cubic perovskite KMgF3 in Pm-3m, +1% biaxial strain in the (110) plane | RPBE | mean atomic volume: 14 Å^3/atom [experimental value: unstrained KMgF3 (Pm-3m): volume 12.67 Å³/atom (diffraction)]
orthorhombic zinc silicon nitride in Pna21, -1.5% uniaxial strain along [100] | PBE (remark: doubtful) | hole conductivity effective mass (directional harmonic mean): 1.223 m_0
Au9Ag2CuIn3 in P3m1, at 6 GPa | PBE | unit-cell edge length a: 4.510 angstrom | lattice parameter c: 16.65 angstrom | volumetric mass density: 13.57 g cm⁻³ | mean nearest-neighbour distance: 2.687 angstrom | shortest Au–X distance (X in the first shell): 2.544 angstrom | longest Au–neighbour distance in the first coordination sphere: 3.348 angstrom
tin in P43212 | RPBE | mean atomic volume: 33 Å^3/atom [experimental value: Sn (I41/amd): volume 27.06 Å³/atom (298 K, diffraction)]
germanium nitride in I-43d | HSE06@PBE | calculated minimum direct energy gap: 3.376 eV
Na2VO3 in Cmc21, on the lattice of Na2SiO3 | r2SCAN0 | magnetization M: 0.2 μ_B/atom
orthorhombic tridymite (silica) in C2221, +1.5% uniaxial strain along [010] | PBEsol | mean atomic volume: 16 Å^3/atom [experimental value: unstrained SiO2 (C2221): volume 15.08 Å³/atom (diffraction)]
V3O5F in Pc | PBE+U | magnetization M: 0.4 μ_B/atom